Calculated properties

Q: What does PBE0 give for Al4SbAs3 (P3m1) (on the lattice of Ga4SbAs3)?
A: The theoretical minimum direct band gap is 2.075 eV.

Q: What does HSE06@PBE give for cubic LaAlO3 (+2.4% (111) biaxial strain, out-of-plane dimension fixed)?
A: The theoretical minimum direct band gap is 5.173 eV.
Experiment gives unstrained LaAlO3 (R-3c) a band gap of 5.6 eV (single crystal, optical measurement).

Q: What does HSE06 give for SnO2 (P6222)?
A: The theoretical minimum direct band gap is 3.794 eV.
Experiment gives SnO2 (P42/mnm) a band gap of 3.6 eV (300 K, optical).

Task: estimate the PBE+D3(BJ) result for PbSnAs2 (R3m) (remark: doubtful: the gap is so narrow that the bands may be crossed or inverted).
Answer: theoretical minimum direct band gap 0.283 eV

Q: What does LDA give for SrSnS3 (R3m)?
A: The theoretical minimum direct band gap is 0.575 eV.

Task: estimate the GW (G₀W₀@PBE) result for CuH (P63mc).
Answer: theoretical minimum direct band gap 1.563 eV

Q: What does LDA give for Sr3HfTi2O9 (P-3m1)?
A: The theoretical minimum direct band gap is 2.505 eV.

Q: What does PBE0@PBE give for KLaZr2O6 (Pmm2)?
A: The theoretical minimum direct band gap is 6.356 eV.